Simulation summary

formula & space group & case & method & remark & result & measured \\
\hline
HfNa₂Cl₂Br₄ & C2/m, #12 & constrained to the In₂HfCl₂Br₄ lattice & DD-r2SCANH & - & theoretical electronic band gap 6.03 eV & - \\
PbZnSeTe & R3m & - & BEEF-vdW & - & V/N 35.4 A^3/atom & - \\
LiCuAl2SeTe3 & P1 & - & MS2 & doubtful: it includes the strain energy of another functional's geometry & mixing enthalpy with respect to C2 Cu₂Al₂SeTe₃ and C2 Li₂Al₂SeTe₃ 9.109 meV per atom & - \\
VAg₃Te₄ & P4̄3m, #215 & (110) in-plane biaxial strain of +1% & HISS & doubtful: the k-points may have missed a band edge, or a crossing of bands & theoretical electronic band gap 1.49 eV & - \\
ZrSrSi₂O₇ & C2, #5 & (001) in-plane biaxial strain of -1% & DFT-r2SCAN & - & V/N 12.8 A^3/atom & unstrained ZrSrSi2O7 (P21/c): volume = 13.28 Å³/atom (295 K, diffraction) \\
VMgO₃ & Cmcm, #63 & uniaxial strain ∥ [001]: -1% & PET-OMat-S+D3(BJ) (machine-learned potential) & without LO-TO splitting & top zone-centre optical mode 966 cm⁻¹ & - \\
MoTa₂ & P3̄m1, #164 & - & BEEF-vdW & without LO-TO splitting & top zone-centre optical mode 208 cm⁻¹ & - \\
Sc2ZnSnO6 & R3 & +2% uniaxial strain along [0001] & DFT-PBEsol & - & wavenumber of the lowest-lying optical phonon at the Brillouin zone centre (negative if imaginary) 99.35 cm⁻¹; ε∞ (isotropic average) 4.753; static refractive index n(0) averaged over directions 2.180; birefringence (ne − no) -0.035 & - \\
Rh (rhodium) & P6₃/mmc, #194 & (0001) in-plane biaxial strain of -2% & DFT-r2SCAN & - & electronic DOS in a window of about ±0.2 eV centered on the Fermi energy 1.368 states/eV per atom; unscreened plasma energy averaged over polarisation directions 8.732 eV; bare in-plane plasma frequency ωp,ab 8.669 eV; unscreened plasma frequency along c 8.857 eV; directionally averaged resistivity–mean free path product 3.855 10⁻¹⁶ Ω m²; (ρλ)_ab 4.241 10⁻¹⁶ Ω m² & Rh (Fm-3m): product of resistivity and mean free path = 4.5 10⁻¹⁶ Ω m² (film, by Fuchs' model, Fuchs-Sondheimer fit of resistivity against thickness); unstrained Rh (Fm-3m): plasma energy = 4.16 eV (from infrared Drude fit, optical), plasma energy = 5.19 eV (from infrared Drude fit, optical) \\
Pt₂W & Cmcm, #63 & - & DFT (LDA) & - & V/N 14.8 A^3/atom & - \\
monoclinic indium tantalate & - & - & DFT-r2SCAN & - & wavenumber of the lowest-lying optical phonon at the Brillouin zone centre (negative if imaginary) 108.3 cm⁻¹ & - \\
InRb₂CsBr₄ & P2/m, #10 & uniaxial strain ∥ [010]: +1.2% & DFT-PBEsol & - & theoretical electronic band gap 3.00 eV & - \\
AlRh₂Mo & P4/mmm, #123 & - & r2SCAN+rVV10 & doubtful: it includes the strain energy of another functional's geometry & formation energy -0.65 eV atom⁻¹ & - \\
CaAgSeCl & R-3m & +1.5% biaxial strain in the (0001) plane & HSE06+D3 & - & theoretical minimum direct energy gap 2.625 eV; E_strained − E_unstrained 2.468 meV per atom; ⟨σ∥⟩ (tension positive) 1.063 GPa & - \\
SnIn₂Se & I4̄2d, #122 & - & DFT-r2SCAN & - & wavenumber of the lowest-lying optical phonon at the Brillouin zone centre (negative if imaginary) 39.81 cm⁻¹; κl,avg (300 K) 4.011 W m-1 K-1; κph(300 K) perpendicular to the c axis 4.117 W m-1 K-1; κL,c(300 K) 3.798 W m-1 K-1; isotopically pure lattice thermal conductivity κ_pure at 300 K, averaged over x, y and z 4.035 W m-1 K-1 & - \\
GaZn₂CaSi & I4mm, #107 & - & DFT-PBEsol & - & electronic DOS in a window of about ±0.2 eV centered on the Fermi energy 0.205 states/eV per atom; Voigt–Reuss–Hill shear modulus 50.76 GPa; Young's modulus (Voigt–Reuss–Hill average) 123.6 GPa; C11 133.3 GPa; C12 35.11 GPa; C13 40.94 GPa & - \\
In₂Li₂SeS₃ & C2, #5 & - & r2SCAN+D4 & - & effective mass of electrons 0.30 m0 & - \\
InZnTi₄N₂ & P6̄m2, #187 & - & DFT-r2SCAN & - & wavenumber of the lowest-lying optical phonon at the Brillouin zone centre (negative if imaginary) 78.58 cm⁻¹ & - \\
In2Ga2AlN5 & R3m & - & DFT-r2SCAN & - & effective mass of electrons 0.12 m0 & - \\
W2TiB2 & P4/mbm & - & LAK & - & formation energy -0.55 eV atom⁻¹ & - \\
Si₃GeS₆Se₂ & P1, #1 & - & r2SCAN+D3(BJ) & - & avg. distance from Ge to its 4 NNs 2.255 angstrom & - \\
KCaIrH6 & F-43m & - & DFT (LDA) & - & theoretical electronic band gap 3.06 eV & - \\
Al2TeSe & P-6m2 & - & rVV10 & without LO-TO splitting & top zone-centre optical mode 431 cm⁻¹ & - \\
RhIr & R3̄m, #166 & - & DFT-r2SCAN & - & electron-phonon resistivity at 300 K 5.7 micro-ohm cm & - \\